Calculated properties

compound & space group & system & measured & functional & remark & result \\
\hline
monoclinic cadmium metavanadate & C2/m & - & - & BLYP & - & mean electron effective mass 3.52 m_e \\
CoPdSi4 & R-3m & - & - & DFT-PBE & - & volume 14.4 Å³/atom \\
tetragonal potassium indium gallium selenide K2InGaSe4 & I-42m & - & - & MACE-MPA-0 (machine-learned potential) & - & bulk modulus 18 GPa \\
B2 ScAl & - & (001) in-plane biaxial strain of -0.5% & - & DFT-PBEsol & without LO-TO splitting & highest zone-center phonon frequency 292 cm-1 \\
monoclinic titanium nickel silicide Ti3NiSi4 & Pm & - & - & DFT-PBE & - & volume 14.2 Å³/atom \\
tetragonal tin zinc sulfide SnZn4S5 & I-4m2 & - & - & PET-MAD-S 1.6 (machine-learned potential) & - & lowest optical phonon at the zone centre (negative if imaginary) -52.59 cm⁻¹ \\
rhombohedral titanium niobium nitride Ti3NbN4 & R-3m & (0001) in-plane biaxial strain of +4.5% & - & DFT-PBEsol & - & volume 10.1 Å³/atom \\
monoclinic chromium(II) iodide & P21 & (010) in-plane biaxial strain of +3% & unstrained CrI2 (Cmc21): ordered moment 2.95 μB (for Cr, 8 K, time-of-flight neutron powder diffraction) & vdW-DF-C09 & - & largest spin moment on one atom 3.778 μB \\
HfTi2V3N6 & C2/m & -2% uniaxial strain along [001] & - & DFT-r2SCAN & - & lattice constant a 9.821 Å; lattice constant b 3.015 Å; lattice constant c 8.319 Å; density 7.561 g/cm³; mean distance to the nearest neighbour 2.039 Å; shortest distance from Ti to its first shell of neighbours 2.037 Å \\
molybdenum diselenide & - & atomically thin sheet & - & DFT-r2SCAN & - & ionization energy 5.58 eV \\
hexagonal Mn3Fe3Sn2 intermetallic & P-6m2 & (0001) in-plane biaxial strain of +1.5% & - & DFT-r2SCAN & - & net magnetic moment 2.17 μB/atom \\
tetragonal Ti2RuAl intermetallic & P4/mmm & - & - & DFT-PBE & - & lattice constant a 3.156 Å; lattice constant c 6.167 Å; density 6.050 g/cm³; mean distance to the nearest neighbour 2.690 Å \\
trigonal HfSi3C4 & P3m1 & - & - & DFT-PBE & - & volume 11.9 Å³/atom \\
rhombohedral CdZnSeTe & R3m & (10-10) in-plane biaxial strain of -2.4% & - & Stillinger-Weber (force field) & - & energy relative to the unstrained cell 10.07 meV/atom; mean in-plane stress, positive in tension -2.478 GPa \\
rhombohedral lithium vanadium cobalt oxide Li2VCo3O8 & R3m & - & - & DFT-PBE & - & volume 9.4 Å³/atom \\
orthorhombic zinc silicon nitride & - & (001) in-plane biaxial strain of -0.5% & - & PBEsol+D3 & - & volume 10.1 Å³/atom \\
full-Heusler TaFe2Al & - & - & - & DFT-r2SCAN & - & elastic constant C44 162.4 GPa; Poisson's ratio (Hill average) 0.226; longitudinal speed of sound in a polycrystal 6.577 km/s; transverse speed of sound in a polycrystal 3.914 km/s; elastic Debye temperature 554.2 K \\
rhombohedral AlBNAs & R3m & (0001) in-plane biaxial strain of -2.25% & - & CHGNet 0.3.0 (machine-learned potential) & - & energy relative to the unstrained cell 5.978 meV/atom; mean in-plane stress, positive in tension -3.301 GPa \\
tetragonal Zr2Nb3C2N3 & I4mm & (100) in-plane biaxial strain of -1.5% & - & DFT-r2SCAN & - & volume 11.5 Å³/atom \\
monoclinic Ga4Al2P5As & Cm & +2% biaxial (001) strain at constant perpendicular cell length & - & DFT-PBEsol & - & hole mass (harmonic mean over directions) 0.267 m_e; energy relative to the unstrained cell 9.231 meV/atom; mean in-plane stress, positive in tension 3.571 GPa \\
orthorhombic strontium calcium zirconium oxide SrCaZr2O6 & Imm2 & - & - & SevenNet-0+D3(BJ) (machine-learned potential) & - & formation energy -3.35 eV/atom \\
gamma-germanium nitride & Fd-3m & - & - & WC & - & theoretical smallest direct gap 2.071 eV \\
rhombohedral PdCo intermetallic & R-3m & - & - & DFT-PBE & not the ground state & density 10.22 g/cm³; mean distance to the nearest neighbour 2.646 Å; lattice constant a 2.691 Å; lattice constant c 12.85 Å; mean distance from the Pd site to its 12 nearest neighbours 2.669 Å \\
trigonal magnesium zinc oxide MgZnO2 & P3m1 & uniaxially strained by -3% along [0001] & MgZnO2 (alloy, P63mc): band gap 4.5 eV (film) & PBE+D3(BJ) & - & theoretical smallest direct gap 1.855 eV \\
wurtzite BP & P63mc & - & BP (adamantine, F-43m): band gap 2.0 eV (300 K) & DFT-HSE06 & - & theoretical band gap 1.67 eV \\
hexagonal molybdenum rhenium telluride MoReTe4 & P-6m2 & - & - & r2SCAN+rVV10 & - & density of states within about 0.2 eV of the Fermi level 0.333 states/eV per atom; spin polarisation near the Fermi level 74.46 %; largest spin moment on one atom 1.018 μB \\
rhombohedral lithium cobalt manganese oxide Li2CoMn3O8 & R-3m & - & - & RPBE & - & largest spin moment on one atom 2.538 μB \\
hexagonal tantalum molybdenum nitride TaMo2N3 & P-6m2 & - & - & PET-OMat-S (machine-learned potential) & - & elastic constant C44 261.7 GPa \\
GaPbO2 & P63/mmc & - & - & DFT-PBE & - & density of states within about 0.2 eV of the Fermi level 0.456 states/eV per atom \\
TaNbMo4P6 & Cm & -4.5% biaxial strain in the (100) plane & - & DFT-PBEsol & doubtful: the average over energy may be far from the value at the Fermi level itself, and can even change the other way & density of states within about 0.4 eV of the Fermi level 0.426 states/eV per atom \\
MgAlCH & P4/mmm & -0.75% uniaxial strain along [110] & - & PBE+D3 & - & density of states within about 0.2 eV of the Fermi level 0.104 states/eV per atom; energy relative to the unstrained cell 0.308 meV/atom; uniaxial stress, positive in tension -1.170 GPa \\
cubic NaBaZrBiO6 & F-43m & (001) in-plane biaxial strain of -0.5% & - & HSE06@PBE & - & theoretical band gap 3.24 eV \\